First-principles data

Q: What does r²SCAN give for Ag2As (P4/nmm)?
A: The formation energy is 0.1 eV per atom.

Q: What does r²SCAN give for Al2BAs3 (Imm2) (-0.5% biaxial strain in the (100) plane)?
A: The calculated smallest direct gap is 1.401 eV.

Task: estimate the r²SCAN result for Ca4Zn3HgAs4 (P1).
Answer: electron effective mass 0.32 electron masses

Q: What does r²SCAN give for ordered In0.5Al0.25Ga0.25Te (P1)?
A: The transverse speed of sound in a polycrystal is 1.441 km/s and the elastic Debye temperature is 148.6 K.

Task: estimate the AM05 result for Cu2ZnI4 (P-42m).
Answer: elastic constant C13 18.50 GPa, elastic constant C33 31.97 GPa, elastic constant C44 17.87 GPa, Poisson's ratio (Hill average) 0.274, longitudinal speed of sound in a polycrystal 2.727 km/s and transverse speed of sound in a polycrystal 1.521 km/s

Task: estimate the MACE-MPA-0 (machine-learned potential) result for Ti2TaSn (Ama2).
Answer: formation energy -0.3 eV per atom

Q: What does GGA-PBEsol give for HfZr2TiN4 (Cmmm)?
A: The formation energy is -1.9 eV per atom.

Task: estimate the PBEsol+D3 result for ordered Mg0.5Zn0.5O (R3m).
Answer: calculated smallest direct gap 1.621 eV
Measurements on Mg0.5Zn0.5O (alloy, P63mc) find a band gap of 4.5 eV (film).

Task: estimate the GGA-PBEsol result for ScZr2MgN (P4/mmm).
Answer: formation energy -0.8 eV per atom

Q: What does AM05 give for CdAt2 (R-3m) (remark: doubtful)?
A: The hole mass (harmonic mean over directions) is 0.761 m_e.

Q: What does SG4 give for LaCo2B2 (I4/mmm) (pressurized to 6 GPa)?
A: The density of states within about 0.2 eV of the Fermi level is 0.418 states/eV per atom, the Drude plasma energy (mean over directions) is 4.108 eV, the Drude plasma energy (in the basal plane) is 3.630 eV, the Drude plasma energy (along c) is 4.928 eV, the resistivity times mean free path, ρλ (mean over directions) is 12.86 10⁻¹⁶ Ω m² and the resistivity times mean free path, ρλ (in the basal plane) is 16.08 10⁻¹⁶ Ω m².

Q: What does HISS give for Ca2La4Pd5Pt (I4/mmm)?
A: The calculated band gap is 0.0 eV.

Q: What does r²SCAN give for ordered Cd0.5Mg0.5Se0.25Te0.75 (P3m1) (under +4.5% shear between [1-100] and [11-20])?
A: The lowest optical phonon at the zone centre (negative if imaginary) is 24.20 cm⁻¹, the mean electronic relative permittivity is 5.874 and the long-wavelength refractive index (mean over directions) is 2.424.

Task: estimate the MACE-MPA-0 (machine-learned potential) result for Cd3ZnTeS3 (Pmm2).
Answer: bulk modulus 48 GPa

Task: estimate the r²SCAN result for La6Sb3Se2S (C2/m) (remark: without LO-TO splitting).
Answer: highest zone-center phonon 194 cm⁻¹

Q: What does LAK give for TaAu2 (P6/mmm)?
A: The density of states within about 0.4 eV of the Fermi level is 0.324 states/eV per atom.

Task: estimate the GGA-PBEsol result for Ba2YAlO5 (Imma) (at the lattice parameters of Ba2InAlO5) (remark: without LO-TO splitting).
Answer: highest zone-center phonon 805 cm⁻¹

Q: What does r2SCAN+D3(BJ) give for HfZrSnS6 (P312)?
A: The formation energy is -1.4 eV per atom.

Task: estimate the DFT-LDA result for TiMn2Ga (Fm-3m) (+2.4% biaxial strain in (001), no Poisson relaxation) (remark: doubtful).
Answer: magnetic moment 0.8 μB per atom

Task: estimate the HSE result for NbMo3 (Fm-3m).
Answer: bulk modulus 264 GPa

Q: What does SevenNet-l3i5+D3(BJ) (machine-learned potential) give for CaMg5P4 (P-3m1) (+2.4% biaxial strain in the (0001) plane)?
A: The lowest optical phonon at the zone centre (negative if imaginary) is 84.36 cm⁻¹.

Task: estimate the GGA-PBEsol result for WCu (P-1).
Answer: phonon-limited resistivity at 300 K 21 μΩ cm

Task: estimate the HISS result for NbFe4 (I4/mmm) (remark: doubtful: it relaxed to a cell whose proportions differ from the given one's by over 8%).
Answer: calculated band gap 0.0 eV

Task: estimate the GGA-PBEsol result for CdMgZnSSe2 (Cc).
Answer: volume 24 Å³ per atom